DFT results

At the DFT-PBEsol level, Ru<sub>4</sub>Co<sub>3</sub> (space group No. 146) (at a pressure of 10 GPa) shows a mean density of states in a window of roughly ±0.2 eV centred on E<sub>F</sub> of 1.331 states/eV per atom.

At the PBE0+D3(BJ)-ATM level, SnSe<sub>2</sub>O<sub>6</sub> (space group No. 14) shows a calculated energy gap of 5.24 eV.

According to MACE-MPA-0 (machine-learned potential), Mn2ZnTe3 (space group P-3m1) has a polycrystalline shear modulus in the Voigt-Reuss-Hill approximation of 24.16 GPa, a VRH Young's modulus of 61.98 GPa, a single-crystal elastic constant C11 of 79.26 GPa, a single-crystal elastic constant C12 of 28.49 GPa, a single-crystal elastic constant C13 of 33.91 GPa and a single-crystal elastic constant C33 of 76.18 GPa.

At the DFT-PBEsol level, TiSi<sub>3</sub>C<sub>4</sub> (space group No. 160) shows a bulk modulus K of 205 GPa.

According to DFT-PBE, CsRbSn<sub>2</sub>Br<sub>6</sub> (space group No. 123) ((100) plane strained biaxially by +3%) has a calculated energy gap of 0.80 eV.

According to DFT-PBEsol, lithium niobite (LiNbO<sub>2</sub>) (space group No. 194) ((0001) plane strained biaxially by +2%) has a volume of 9.7 Å3/atom. In the lab, unstrained LiNbO2 (P63/mmc) shows a volume of 9.66 Å³/atom (diffraction).

At the WC level, niobium monophosphide (NbP) (space group No. 225) shows a mean density of states in a window of roughly ±0.2 eV centred on E<sub>F</sub> of 0.806 states/eV per atom.

At the DFT-r2SCAN level, Na<sub>3</sub>AlP<sub>2</sub> (space group No. 15) shows an average electron effective mass of 0.49 m0.

At the PBE+U level, Rb<sub>2</sub>MnFeF<sub>6</sub> (space group No. 123) shows a cell length a of 4.300 Å and a unit-cell edge length c of 8.453 Å.

At the rigid-ion Morse (force field) level, cubic strontium titanium oxide (space group No. 221) (uniaxially strained by +1.6% along [111], zero transverse strain) shows a lowest zone-center optical phonon frequency (negative if imaginary) of 155.2 cm-1.

At the LAK level, WSiC<sub>2</sub> (space group No. 186) (-3% [0001] uniaxial strain) shows a calculated energy gap of 0.00 eV.

According to PET-OMat-S (machine-learned potential), MnP-type nickel monogermanide ((100) plane strained biaxially by -0.8%) has a volume of 13.6 Å3/atom. Experimentally, unstrained NiGe (Pnma) has a volume of 13.40 Å³/atom (diffraction).